rev-vdW-DF2 predicts that Sn2Au2ScY (P3m1, No. 156) has a formation energy from the elements of -0.80 eV atom⁻¹.
r2SCAN predicts that PdMoTiHf (P4mm, No. 99) (+3.6% biaxial strain in the (001) plane) has an electronic density of states near the Fermi level (within about 0.2 eV) of 0.724 states/eV per atom, an avg. Fermi velocity vF of 3.779 10⁵ m/s, an energy difference ΔE with respect to the unstrained lattice of 40.44 meV per atom and an average in-plane normal stress (+ tensile, − compressive) of 10.22 GPa.
r2SCAN gives orthorhombic WP a Debye temperature from elastic wave velocities of 442.5 K. Experiment gives WP (Pnma) a Debye temperature of 472 K (single crystal, calorimetric, low-temperature specific heat).
PBEsol gives L12 PtFe3 (Pm-3m, No. 221) an electronic density of states near the Fermi level (within about 0.2 eV) of 1.116 states/eV per atom, an avg. Fermi velocity vF of 3.200 10⁵ m/s, a spin polarisation in the vicinity of the Fermi level of -46.14 % and a largest atomic spin magnetic moment of 2.688 μ_B. Measurements on PtFe3 (Pm-3m) find an ordered moment of 2.7 μB (for Fe).
SevenNet-l3i5 (machine-learned potential) predicts that InCs2H5 (P4/mmm, No. 123) has a formation energy from the elements of -0.04 eV atom⁻¹.
MGGAC gives CO2 (P42/mnm, No. 136) (at 0.5 GPa) an electron band mass of 0.70 m0.
HSE06 gives AlHf2NbO8 (I-4m2) (-1.6% biaxial strain in the (001) plane) an out-of-plane strain normal to (001) of 1.179 %.
PBEsol predicts that cubic pyrochlore Ta2Ca2O7 (+1.6% uniaxial strain along [111], other dimensions held) has a calculated band gap Eg of 2.34 eV.